Computed values

[r2SCAN] HgGeTeO₆ (P312): bulk modulus B = 132 GPa
[r2SCAN] yttrium indate (Ibca): bulk modulus B = 155 GPa
[r2SCAN] hexagonal Li2O2 (P63/mmc): bulk modulus B = 81 GPa [experimental value: bulk modulus = 94.77 GPa (powder, synchrotron XRD in a diamond anvil cell to 57 GPa)]
[r2SCAN] La₂Sc₂O (P4/mmm): bulk modulus B = 61 GPa
[r2SCAN] Zn₃Ga₂O₆ (R3m): bulk modulus B = 178 GPa
[r2SCAN+rVV10] Ba2SmInSe5 (Cmc21): bulk modulus B = 40 GPa
[r2SCAN] Ca₂Zn₂Si₃ (Cmcm): bulk modulus B = 70 GPa
[r2SCAN] Sc₂Hf₃Ge₄ (P2₁/c): bulk modulus B = 117 GPa
[r2SCAN+rVV10] Zr₂Se₃S₃ (Pm): bulk modulus B = 40 GPa
[r2SCAN+rVV10] Sc₂PbTe (R3̄m): bulk modulus B = 64 GPa
[r2SCAN] HoMgIn (P-62m): bulk modulus B = 60 GPa
[r2SCAN+rVV10] BaCu₂GeSe₄ (P3₁21): bulk modulus B = 54 GPa
[r2SCAN+rVV10] Cu₂In₂Te₃S (C2): bulk modulus B = 57 GPa
[r2SCAN] rock-salt yttrium monosulphide: bulk modulus B = 100 GPa [experimental value: bulk modulus = 96.9 GPa (single crystal, sound velocity at 30 MHz)]
[r2SCAN+rVV10] Ba2MgAs2 (Ibam): bulk modulus B = 42 GPa
[r2SCAN] La₅Pb₃P (P6₃/mcm): bulk modulus B = 53 GPa